Computed values

When HfSnO4 (I-4m2) (+1.6% biaxial strain in the (110) plane, other dimensions held) is calculated with HSE06, the calculated smallest direct gap is 4.868 eV. When Mg$_5$Hg$_3$S$_5$Se$_3$ (P3m1, no. 156) is calculated with r2SCAN, the calculated smallest direct gap is 0.643 eV. When GeSi$_2$ (I-4m2, no. 119) (-2% biaxial strain in the (001) plane) is calculated with M11, the calculated smallest direct gap is 5.439 eV. When aluminium arsenate (F-43m, no. 216) is calculated with PBE0-1/3, the calculated smallest direct gap is 7.889 eV. We ran DD-r2SCANH on Bi$_2$Se$_2$IBr (Pm, no. 6) (+0.8% uniaxial strain along [001]) and found that its calculated smallest direct gap is 2.505 eV. When 2H-WS2 (P63/mmc) (at 3 GPa) is calculated with HSE06+D3(BJ), the calculated smallest direct gap is 2.309 eV. Experiment gives WS2 (P63/mmc) a smallest direct gap of 1.97 eV (roughly, as the A exciton's energy, at an unstated temperature, by spectroscopic ellipsometry, on exfoliated multilayer flakes). We ran optB86b-vdW on Mg$_4$CdS$_4$Se (I-4m2, no. 119) and found that its calculated smallest direct gap is 2.513 eV. We ran DD-r2SCANH on Ra$_2$AsI (R-3m, no. 166) (-3% uniaxial strain along [11-20], other dimensions held) and found that its calculated smallest direct gap is 2.292 eV.